{"compound": "Hg3CdSe4", "space_group": "R3m, No. 160", "system": "at the lattice parameters of Hg3ZnSe4", "method": "LDA", "calculated band gap [eV]": 0.00}
{"compound": "Y3AgAl5", "space_group": "P-62m", "method": "SCAN+rVV10", "calculated band gap [eV]": 0.00}
{"compound": "Zn3S2Se", "space_group": "P3m1, No. 156", "system": "(0001) plane strained biaxially by +3%, remaining dimensions unchanged", "method": "PBE0@PBE", "calculated band gap [eV]": 3.22}
{"compound": "YScInN3", "space_group": "Imm2, No. 44", "system": "-1.5% isotropic strain within the (001) plane", "method": "RS-DDH", "calculated band gap [eV]": 1.92}
{"compound": "TiZrWN3", "space_group": "P-6, No. 174", "system": "at the lattice parameters of TiNbWN3", "method": "AM05", "calculated band gap [eV]": 0.00}
{"compound": "NbWHfC3", "space_group": "P3m1", "method": "HSE06", "calculated band gap [eV]": 0.00}
{"compound": "CdPb2Zn2Se5", "space_group": "R3m, No. 160", "system": "at the lattice parameters of CdHg2Zn2Se5", "method": "HSE06", "calculated band gap [eV]": 1.45}
{"compound": "Sc9Ni2Pd", "space_group": "Immm, No. 71", "method": "LDA", "calculated band gap [eV]": 0.00}
{"compound": "BaSrBiI", "space_group": "R3m", "method": "r2SCAN", "calculated band gap [eV]": 1.29}
{"compound": "CdZn3SeTeS2", "space_group": "Amm2", "method": "evGW0@PBEsol", "calculated band gap [eV]": 1.75}
{"compound": "TiNbZn2", "space_group": "P4/mmm, No. 123", "system": "uniaxially strained by -2% along [100]", "method": "PBEsol+SOC", "calculated band gap [eV]": 0.00}
{"compound": "La2STeH2", "space_group": "P-3m1, No. 164", "method": "mBEEF", "calculated band gap [eV]": 2.21}
{"compound": "HfPdGe", "space_group": "F-43m, No. 216", "method": "MS2", "calculated band gap [eV]": 0.59}
{"compound": "RhAlCu4", "space_group": "P4/mmm, No. 123", "method": "HSE06", "calculated band gap [eV]": 0.00}
{"compound": "2H-BaNiO3", "method": "TASK", "calculated band gap [eV]": 1.58}
{"compound": "Rb2Na2HfTe4", "space_group": "C222, No. 21", "method": "HISS", "calculated band gap [eV]": 3.07}
{"compound": "Hf2N2Se", "space_group": "P-3m1, No. 164", "method": "HSE06", "calculated band gap [eV]": 1.42}
{"compound": "In4P2AsSb", "space_group": "I-4, No. 82", "method": "LDA", "calculated band gap [eV]": 0.00}
{"compound": "SrSiO3", "space_group": "Pm-3m", "system": "+3% uniaxial strain along [110], other dimensions held", "method": "AM05", "calculated band gap [eV]": 2.22}
{"compound": "YVO4", "space_group": "I41/amd, No. 141", "method": "HSE06", "calculated band gap [eV]": 4.45, "experiment": "optical gap = 3.78 eV (at an unstated temperature, by optical absorption, on a single crystal)"}
{"compound": "Sr2Pd2Ag", "space_group": "C2/m, No. 12", "method": "GAM", "calculated band gap [eV]": 0.00}
{"compound": "chalcopyrite MgSiP2", "system": "uniaxially strained by -1% along [110]", "method": "r2SCAN+D3(BJ)", "calculated band gap [eV]": 1.66, "experiment": "unstrained MgSiP2 (I-42d): band gap = 2.2 eV"}
{"compound": "InNbO4", "space_group": "I-4m2, No. 119", "method": "HSE06", "calculated band gap [eV]": 3.33}
{"compound": "Ga4AlSb4As", "space_group": "I-4m2", "method": "HSE06", "calculated band gap [eV]": 0.87}